When LaSnAlTiO6 (space group F-43m) is calculated with MACE-MPA-0 (machine-learned potential) (remark: without LO-TO splitting), the highest phonon wavenumber at q = 0 (without LO–TO splitting) is 769 1/cm.
When rhombohedral NaLaS2 (space group R-3m) is calculated with PBE (remark: doubtful; without LO-TO splitting), the highest phonon wavenumber at q = 0 (without LO–TO splitting) is 241 1/cm.
We ran LDA on Co3N4 (space group Fd-3m) (remark: without LO-TO splitting) and found that its highest phonon wavenumber at q = 0 (without LO–TO splitting) is 800 1/cm.
When cubic BaZrO3 ((110) biaxial strain, ε_∥ = +1.6%, ε_⊥ = 0) is calculated with PBE (remark: without LO-TO splitting), the highest phonon wavenumber at q = 0 (without LO–TO splitting) is 445 1/cm. When unstrained BaZrO3 (cubic perovskite, Pm-3m) is measured, the highest zone-centre phonon is 520 cm⁻¹ (ceramic, IR spectroscopy).
We ran PET-OMAD-S (machine-learned potential) on Bi3Sb (space group Pm) (remark: without LO-TO splitting) and found that its highest phonon wavenumber at q = 0 (without LO–TO splitting) is 114 1/cm.
When cubic PdCd3 (space group Pm-3m) (-3% [001] uniaxial strain) is calculated with PBEsol (remark: without LO-TO splitting), the highest phonon wavenumber at q = 0 (without LO–TO splitting) is 163 1/cm.
We ran PET-OMAD-S (machine-learned potential) on trigonal InAlPAs (space group P3m1) ((0001) in-plane biaxial strain of -0.8%) (remark: without LO-TO splitting) and found that its highest phonon wavenumber at q = 0 (without LO–TO splitting) is 388 1/cm.
When β-Sn (space group I4_1/amd) is calculated with GFN1-xTB (tight binding) (remark: without LO-TO splitting), the highest phonon wavenumber at q = 0 (without LO–TO splitting) is 209 1/cm. When it is measured, the highest zone-centre phonon is 125.1 cm⁻¹ (beta-Sn, body-centred tetragonal, 300 K, Raman scattering).
We ran r2SCAN on monoclinic KNaH2S2 (space group Pm) ((001) in-plane biaxial strain of -1%) (remark: without LO-TO splitting) and found that its highest phonon wavenumber at q = 0 (without LO–TO splitting) is 2650 1/cm.
We ran PET-OMat-S (machine-learned potential) on TiCrC2 (space group R-3m) (remark: without LO-TO splitting) and found that its highest phonon wavenumber at q = 0 (without LO–TO splitting) is 692 1/cm.
We ran PBEsol on 2H-GaSb (remark: without LO-TO splitting) and found that its highest phonon wavenumber at q = 0 (without LO–TO splitting) is 222 1/cm. When GaSb (zinc blende, F-43m) is measured, the highest zone-centre phonon is 225.6 cm⁻¹ (Raman scattering).
We ran PET-OMat-S (machine-learned potential) on wurtzite Si0.5Ge0.5 (remark: without LO-TO splitting) and found that its highest phonon wavenumber at q = 0 (without LO–TO splitting) is 397 1/cm. As measured, Si0.5Ge0.5 (diamond-type random alloy, Fd-3m) has a highest zone-centre phonon of 490 cm⁻¹ (film, 300 K, Raman scattering).
When tetragonal Sr2MnFeO6 (space group P4/mmm) is calculated with SevenNet-l3i5 (machine-learned potential) (remark: without LO-TO splitting), the highest phonon wavenumber at q = 0 (without LO–TO splitting) is 476 1/cm.
We ran rigid-ion Morse (force field) on cubic Ca3ZnO4 (space group Pm-3m) (remark: without LO-TO splitting) and found that its highest phonon wavenumber at q = 0 (without LO–TO splitting) is 576 1/cm.
We ran SevenNet-l3i5 (machine-learned potential) on monoclinic WMnB8 (space group P2/m) (remark: without LO-TO splitting) and found that its highest phonon wavenumber at q = 0 (without LO–TO splitting) is 933 1/cm.
When tetragonal Sn5Te4 (space group I4/mmm) is calculated with MACE-MPA-0 (machine-learned potential) (remark: without LO-TO splitting), the highest phonon wavenumber at q = 0 (without LO–TO splitting) is 112 1/cm.
We ran LDA on Mg2SnSiN4 (space group I-4) (-0.75% uniaxial strain along [100]) (remark: without LO-TO splitting) and found that its highest phonon wavenumber at q = 0 (without LO–TO splitting) is 784 1/cm.
When tetragonal ordered W0.5Mo0.5O3 (space group P4cc) ((001) biaxial strain, ε_∥ = -2.4%, ε_⊥ = 0) is calculated with MACE-MPA-0 (machine-learned potential) (remark: without LO-TO splitting), the highest phonon wavenumber at q = 0 (without LO–TO splitting) is 1019 1/cm.
When rhombohedral BiSbTe3 (space group R3m) ((0001) in-plane biaxial strain of -1.5%) is calculated with PBE+D3(BJ) (remark: without LO-TO splitting), the highest phonon wavenumber at q = 0 (without LO–TO splitting) is 163 1/cm. Experiment gives unstrained BiSbTe3 (alloy, R-3m) a highest zone-centre phonon of 155.5 cm⁻¹ (Raman).
We ran PBE+D3(BJ) on 1T-SnSSe (remark: without LO-TO splitting) and found that its highest phonon wavenumber at q = 0 (without LO–TO splitting) is 306 1/cm.
We ran vdW-DF on rhombohedral Sn3PtS8 (space group R-3m) ((0001) in-plane biaxial strain of +0.8%) (remark: without LO-TO splitting) and found that its highest phonon wavenumber at q = 0 (without LO–TO splitting) is 305 1/cm.
When wurtzite GaAs (-0.75% [0001] uniaxial strain) is calculated with bond-order (force field) (remark: without LO-TO splitting), the highest phonon wavenumber at q = 0 (without LO–TO splitting) is 310 1/cm. In the lab, GaAs (P63mc) shows a highest zone-centre phonon of 267 cm⁻¹ (nanostructure, Raman scattering at room temperature).
When tetragonal TiTaO4 (space group P-4m2) is calculated with MACE-MPA-0 (machine-learned potential) (remark: without LO-TO splitting), the highest phonon wavenumber at q = 0 (without LO–TO splitting) is 609 1/cm.
We ran PBE on a 2D form of ZrSe2 (uniaxially strained by +2.4% along a shortest lattice vector) (remark: without LO-TO splitting) and found that its highest phonon wavenumber at q = 0 (without LO–TO splitting) is 244 1/cm.
We ran PBEsol on cubic VRuSi (space group F-43m) (remark: without LO-TO splitting) and found that its highest phonon wavenumber at q = 0 (without LO–TO splitting) is 291 1/cm.
We ran MACE-MPA-0 (machine-learned potential) on tetragonal Nb2Al3Co3 (space group P-4m2) (remark: without LO-TO splitting) and found that its highest phonon wavenumber at q = 0 (without LO–TO splitting) is 371 1/cm.
We ran MACE-MPA-0 (machine-learned potential) on trigonal Cd2AsBr (space group P3m1) (remark: without LO-TO splitting) and found that its highest phonon wavenumber at q = 0 (without LO–TO splitting) is 203 1/cm.
We ran PET-OMat-S (machine-learned potential) on RuNiCo3 (space group I4mm) (remark: without LO-TO splitting) and found that its highest phonon wavenumber at q = 0 (without LO–TO splitting) is 238 1/cm.
When Fe4CoPd (space group Pm) is calculated with EAM (force field) (remark: doubtful: it relaxed to a cell whose proportions differ from the given one's by over 8%; without LO-TO splitting), the highest phonon wavenumber at q = 0 (without LO–TO splitting) is 309 1/cm.
We ran PBEsol on cubic GaN (external pressure of 4 GPa) (remark: without LO-TO splitting) and found that its highest phonon wavenumber at q = 0 (without LO–TO splitting) is 550 1/cm. Measurements on GaN (F-43m) at ambient pressure find a highest zone-centre phonon of 552 cm⁻¹.
When a 2D form of GaSbSe2Te is calculated with PET-MAD-S 1.6 (machine-learned potential) (remark: without LO-TO splitting), the highest phonon wavenumber at q = 0 (without LO–TO splitting) is 219 1/cm.
We ran PET-OMat-S (machine-learned potential) on L21 MnRu2Ge (remark: not the ground state; without LO-TO splitting) and found that its highest phonon wavenumber at q = 0 (without LO–TO splitting) is 235 1/cm.